In experiments on Si3N4 (amorphous), the band gap is 5.0 eV (approximate value). β-Si3N4 [P63/m] was studied in DD-r2SCANH, where its calculated largest eigenvalue gap in the neighborhood of the Fermi level equals 6.863 eV and its calculated energy gap between occupied and unoccupied states equals 6.863 eV.

Within GW (G0W0@r2SCAN), Hg2Zn3S3Se2 [R3m] is found to have a calculated largest eigenvalue gap in the neighborhood of the Fermi level of 0.604 eV and a calculated energy gap between occupied and unoccupied states of 0.604 eV.

Within PBEsol, the neutral H interstitial (H_{i}) in monoclinic BaMnAs2O8 [C2/m] (cell size N_atoms = 36) (remark: not the ground state; doubtful) is found to have a calculated largest eigenvalue gap in the neighborhood of the Fermi level of 0.843 eV.

tetragonal Mg2AgInS4 [I-42m] was studied in HSE06, where its calculated largest eigenvalue gap in the neighborhood of the Fermi level equals 2.821 eV and its calculated energy gap between occupied and unoccupied states equals 2.821 eV.

Experiment gives undoped YTaO4 (C2/c) an optical gap of 5.0 eV (single crystal, absorption edge from Tauc plots of polarized transmittance). Within HSE06, Mo incorporated on the Ta sublattice (MoTa) in M-YTaO4 [C2/c] (12.5% Mo doping) is found to have a calculated largest eigenvalue gap in the neighborhood of the Fermi level of 2.340 eV, a calculated energy gap between occupied and unoccupied states of 2.252 eV, a net spin magnetic moment per cell of 1 μ_B and a largest on-site spin moment of 0.551 μ_B.

monoclinic Cd4Zn4Se7Te [Pm] was studied in HISS, where its calculated largest eigenvalue gap in the neighborhood of the Fermi level equals 1.902 eV and its calculated energy gap between occupied and unoccupied states equals 1.902 eV.

The neutral F interstitial (F_{i}) in tetragonal SrCaCr2O8 [I-4m2] (cell size N_atoms = 36) was studied in HSE06, where its calculated largest eigenvalue gap in the neighborhood of the Fermi level equals 2.677 eV, its calculated energy gap between occupied and unoccupied states equals 2.677 eV, its net spin magnetic moment per cell equals 1 μ_B and its largest on-site spin moment equals 0.576 μ_B.

Within HSE06, monoclinic MgCd2SeTe2 [C2] is found to have a calculated largest eigenvalue gap in the neighborhood of the Fermi level of 1.268 eV and a calculated energy gap between occupied and unoccupied states of 1.268 eV.

Measurements on ZrSiO4 (I41/amd) find a band gap of 7.1 eV (estimate from synchrotron-excited luminescence spectra). Within B3PW91, ZrSiO4 [I41/amd] is found to have a calculated largest eigenvalue gap in the neighborhood of the Fermi level of 6.710 eV and a calculated energy gap between occupied and unoccupied states of 6.710 eV.

A 2D form of AsP3 was studied in LDA, where its calculated largest eigenvalue gap in the neighborhood of the Fermi level equals 1.689 eV and its calculated energy gap between occupied and unoccupied states equals 1.689 eV.

Within HSE06, Se incorporated on the S sublattice (SeS) in trigonal Cd3STe2 [P3m1] (1 of 4 replaced) is found to have a calculated largest eigenvalue gap in the neighborhood of the Fermi level of 1.019 eV and a calculated energy gap between occupied and unoccupied states of 1.019 eV.

Experiment gives Cd0.5Zn0.5S0.5Se0.5 (wurtzite, P63mc) a band gap of 2.43 eV (film, 300 K, optical transmission). A neutral Zn-on-Cd antisite (ZnCd) (next to 4 Se) in trigonal CdZnSSe [P3m1] (cell size N_atoms = 48) was studied in r²SCAN, where its calculated largest eigenvalue gap in the neighborhood of the Fermi level equals 1.213 eV and its calculated energy gap between occupied and unoccupied states equals 1.213 eV.

rhombohedral HgZn3S4 [R3m] was studied in HSE06, where its calculated largest eigenvalue gap in the neighborhood of the Fermi level equals 1.377 eV and its calculated energy gap between occupied and unoccupied states equals 1.377 eV.

monoclinic InGa7As8 [Pm] was studied in r²SCAN, where its calculated largest eigenvalue gap in the neighborhood of the Fermi level equals 0.656 eV and its calculated energy gap between occupied and unoccupied states equals 0.656 eV.

Ba substituting for La (7-fold site) in La3BiO7 [Cmcm] (1 in 12) was studied in HSEsol, where its calculated largest eigenvalue gap in the neighborhood of the Fermi level equals 1.705 eV, its calculated energy gap between occupied and unoccupied states equals 1.705 eV, its net spin magnetic moment per cell equals 1 μ_B and its largest on-site spin moment equals 0.848 μ_B.

monoclinic MgZn5S5Se [Cm] was studied in DD-r2SCANH, where its calculated largest eigenvalue gap in the neighborhood of the Fermi level equals 3.554 eV and its calculated energy gap between occupied and unoccupied states equals 3.554 eV.

monoclinic HgP2 [Cm] was studied in rVV10, where its calculated largest eigenvalue gap in the neighborhood of the Fermi level equals 0.656 eV and its calculated energy gap between occupied and unoccupied states equals 0.656 eV.

Within HSE06, In incorporated on the Si sublattice (InSi) in tetragonal Zn2SnSiAs4 [I-4] (1 of 4 replaced) is found to have a calculated largest eigenvalue gap in the neighborhood of the Fermi level of 1.051 eV and a calculated energy gap between occupied and unoccupied states of 0.000 eV.

A neutral missing As atom (VAs) in orthorhombic Al4P2AsSb [Amm2] (cell size N_atoms = 32) was studied in r²SCAN, where its calculated largest eigenvalue gap in the neighborhood of the Fermi level equals 0.334 eV and its calculated energy gap between occupied and unoccupied states equals 0.334 eV.

As incorporated on the Se sublattice (AsSe) (site 4 of 6) in triclinic TeSe3O [P1] (1 of 18 replaced) was studied in PBEsol, where its calculated largest eigenvalue gap in the neighborhood of the Fermi level equals 0.828 eV and its calculated energy gap between occupied and unoccupied states equals 0.000 eV.

Cl incorporated on the Se sublattice (ClSe) (site 2 of 3) in a sheet of Mo2SSe3 (1 of 18 replaced) was studied in r²SCAN, where its calculated largest eigenvalue gap in the neighborhood of the Fermi level equals 1.432 eV and its calculated energy gap between occupied and unoccupied states equals 0.000 eV.

The neutral O interstitial (O_{i}) in monoclinic CaCdI4 [C2/m] (cell size N_atoms = 36) was studied in HSE06+D3(BJ), where its calculated largest eigenvalue gap in the neighborhood of the Fermi level equals 3.104 eV and its calculated energy gap between occupied and unoccupied states equals 3.104 eV.

Experimentally, Sr2TiO4 (I4/mmm) has a band gap of 3.25 eV (powder, photoelectrochemical photocurrent spectrum). Within B3LYP, Ruddlesden-Popper Sr2TiO4 [I4/mmm] is found to have a calculated largest eigenvalue gap in the neighborhood of the Fermi level of 3.810 eV and a calculated energy gap between occupied and unoccupied states of 3.810 eV.

Experiment gives undoped CuAlSe2 (I-42d) a band gap of 2.67 eV (295 K). Within r2SCAN+D3(BJ)-ATM, Ir incorporated on the Cu sublattice (IrCu) in chalcopyrite CuAlSe2 [I-42d] (1 of 10 replaced) is found to have a calculated largest eigenvalue gap in the neighborhood of the Fermi level of 0.930 eV and a calculated energy gap between occupied and unoccupied states of 0.930 eV.